| Compound | Space group | Case | Theory | Remark | Result | experimental value |
|---|---|---|---|---|---|---|
| ordered In0.5Ga0.5S | - | two-dimensional structure | PBE | doubtful | ionization energy 6.41 eV | - |
| orthorhombic ordered Sn0.25Ge0.5Si0.25O2 | Pmmm | neutral oxygen vacancy (V_{O}) (next to 1 Si), supercell of 36 atoms | PBE | - | displacement d_max of the most displaced host atom 0.279 angstrom | - |
| trigonal MgZn2S2Se | P3m1 | - | PW91 | - | hole effective mass (harmonic mean over directions) 0.503 m_e | - |
| Li2CdSnGe2 | R3m | (11-20) surface, 4.5 Å film | PET-OMAD-S (machine-learned potential) | - | surface energy γ 0.55 J/m² | - |
| InGaSe2 | - | sheet | PET-OMat-S (machine-learned potential) | - | heat of formation -0.51 eV/atom | - |
| monoclinic ordered AgPTe0.5S2.5 | Cm | - | PBE | - | calculated bandgap energy 1.07 eV | - |
| monoclinic ordered Ge0.5Si0.5O2 | Pc | neutral silicon vacancy (V_{Si}), supercell of 24 atoms | PBEsol | - | total magnetic moment per cell 4 μB; highest spin moment of any atom 0.807 μB | - |
| orthorhombic MgSn3O4 | Amm2 | two-dimensional structure, 1-layer slab | HSE06@PBE | - | calculated direct band gap 3.586 eV | - |
| orthorhombic Cu2NiSn(001) | Cmcm | 4.3 Å thick film | PBE | - | average distance from each atom to its closest neighbor 2.541 angstrom; extent of the slab's atomic coordinates along the surface normal 2.736 angstrom; minimum interatomic distance 2.508 angstrom | - |
| rhombohedral Ti2NO(11-20) | R-3m | 6.0 Å thick film | PBEsol | - | density of states within about 0.2 eV of the Fermi energy 0.819 states/eV per atom | - |
| orthorhombic WTe2 | Pmn2_1 | two-dimensional structure, 1-layer slab | PBE | - | vacuum work function 4.16 eV | WTe2 (Pmn21): work function = 4.9 eV ((001) face, laser ARPES) |
| hexagonal WSiC2 | P6_3mc | - | MACE-MPA-0 (machine-learned potential) | - | Hill shear modulus 80.05 GPa; isotropic Young's modulus in the Voigt–Reuss–Hill (VRH) scheme 205.5 GPa; elastic constant C11 275.3 GPa; elastic constant C12 71.83 GPa; elastic constant C13 118.0 GPa; elastic constant C33 262.8 GPa | - |